Task: estimate the r²SCAN result for La4Mn3O10 (space group I4/mmm).
Answer: maximum atom-resolved spin moment 4.080 μ_B

Q: What does PBE give for Hf2MoVO8 (space group Cmm2)?
A: The maximum atom-resolved spin moment is 1.476 μ_B.

Q: What does PBE+U give for KBa2V2O7 (space group I4mm)?
A: The maximum atom-resolved spin moment is 0.680 μ_B.

Task: estimate the r²SCAN result for Cu3NiO3 (space group R-3c).
Answer: maximum atom-resolved spin moment 1.510 μ_B

Q: What does PBE give for Mg2Co11In7 (space group P2/m)?
A: The maximum atom-resolved spin moment is 1.740 μ_B.

Q: What does r²SCAN give for RuFeAl2 (space group P4/mmm) (pressure: 2 GPa) (remark: doubtful)?
A: The maximum atom-resolved spin moment is 2.013 μ_B.

Q: What does PBE give for CoNi21InSi6 (space group F-43m)?
A: The maximum atom-resolved spin moment is 2.040 μ_B.

Q: What does HSE06 give for barium ferroniobate (space group P4/mmm) (biaxial ε_∥ = -3%, (110) plane) (remark: not the ground state)?
A: The maximum atom-resolved spin moment is 4.200 μ_B.

Q: What does LAK give for manganese metagermanate ilmenite?
A: The maximum atom-resolved spin moment is 4.522 μ_B.
Measurements on it find an ordered moment of 4.6 μB (for Mn, 4.2 K, time-of-flight neutron powder diffraction).

Q: What does PBE+U give for CrSO3F (space group Pnma)?
A: The maximum atom-resolved spin moment is 4.390 μ_B.

Q: What does PW91 give for Ba2La2MnO6 (space group I4/mmm) (-1.5% uniaxial strain along [110])?
A: The maximum atom-resolved spin moment is 3.588 μ_B.

Q: What does HSE06 give for Ca2TiFeO6 (space group P4/mmm)?
A: The maximum atom-resolved spin moment is 3.350 μ_B.

Task: estimate the PBEsol result for NaMn7O7F (space group P3m1) (uniaxially strained by -1.6% along [0001]) (remark: not the ground state).
Answer: maximum atom-resolved spin moment 4.456 μ_B

Q: What does PBE+U give for Cr3AlB6O15 (space group R3)?
A: The maximum atom-resolved spin moment is 2.930 μ_B.

Task: estimate the PBE+U result for Ni3PF12 (space group Im-3m).
Answer: maximum atom-resolved spin moment 1.720 μ_B

Q: What does PBE+U give for Rb5Fe2VO6 (space group I-42d)?
A: The maximum atom-resolved spin moment is 3.650 μ_B.